Calculated properties

Task: estimate the HSE06+D3(BJ) result for C$_8$H$_{18}$N$_2$Te$_4$ in No. 12 (+0.75% equibiaxial strain in (100)).
Answer: theoretical band gap 1.32 eV

Task: estimate the DFT-HSE06 result for Zr$_2$MnHg in No. 123 (at a pressure of 7.5 GPa).
Answer: theoretical band gap 0.00 eV

Experiment gives La2NiO4 (I4/mmm) a band gap of 4.0 eV (K2NiF4 type).
Q: What does r2SCAN0 give for K2NiF4-type La$_2$NiO$_4$?
A: The theoretical band gap is 3.80 eV.

Task: estimate the DFT-HSE06 result for BeZn$_5$Te$_6$ in No. 156.
Answer: theoretical band gap 2.43 eV

Q: What does DFT-HSE06 give for half-Heusler TiPtGe in No. 216 ((110) in-plane biaxial strain of +2.4%, no out-of-plane cell relaxation)?
A: The theoretical band gap is 1.45 eV.

In the lab, Bi2STe2 (R-3m) shows a band gap of 0.22 eV (polycrystal, from the Seebeck coefficient against temperature).
Q: What does DFT (LDA) give for Bi2STe2 in P2/m?
A: The theoretical band gap is 0.26 eV.

In experiments on Zn2PN3 (Cmc21), the band gap is 3.7 eV (powder, diffuse reflectance).
Task: estimate the TASK result for Zn$_2$PN$_3$ in No. 36.
Answer: theoretical band gap 3.79 eV

Q: What does HSE06+D3 give for C$_{10}$H$_8$N$_2$ in No. 14 (uniaxial ε_[001] = +3%, ε$_⊥$ = 0)?
A: The theoretical band gap is 4.23 eV.

Task: estimate the DFT-HSE06 result for Ag$_2$Au$_5$ in No. 166.
Answer: theoretical band gap 0.00 eV

Q: What does DFT-PBEsol give for RuGaCl$_6$ in No. 148 (+3% equibiaxial strain in (0001))?
A: The theoretical band gap is 0.00 eV.

Q: What does DFT-r2SCAN give for Pb$_3$Cd$_2$S$_5$ in No. 139 (+1.5% equibiaxial strain in (100))?
A: The theoretical band gap is 0.72 eV.

Q: What does evGW@r2SCAN give for C$_{10}$H$_{16}$N$_2$O$_2$ in No. 2 (at a pressure of 1.5 GPa)?
A: The theoretical band gap is 5.82 eV.